ordered In0.5Al0.5P0.5As0.5 (P-4m2, tetragonal) by PBEsol -> theoretical VBM–CBM gap 0.94 eV
MnCo (Pmma, orthorhombic) by HSE06 -> theoretical VBM–CBM gap 0.00 eV
Ca3SiO (Imma, orthorhombic) by HSE06 -> theoretical VBM–CBM gap 0.62 eV; vs measured: band gap = 0.87 eV (powder, diffuse reflectance)
LiNbOsSi (F-43m, cubic) by PBEsol (remark: doubtful: the gap is so narrow that the bands may be crossed or inverted) -> theoretical VBM–CBM gap 0.11 eV
Ba2IrH5 (I4mm, tetragonal), on the lattice of Sr2IrH5 by r²SCAN -> theoretical VBM–CBM gap 0.58 eV
ordered Mg0.125Zn0.875S0.5Se0.5 (P3m1, trigonal) by HSE06 -> theoretical VBM–CBM gap 2.61 eV
stannite CuZn2InS4 (I-42m, tetragonal) by r²SCANh -> theoretical VBM–CBM gap 1.91 eV
Na2HfI6 (R-3, rhombohedral) by GW (G0W0 from PBEsol) -> theoretical VBM–CBM gap 3.81 eV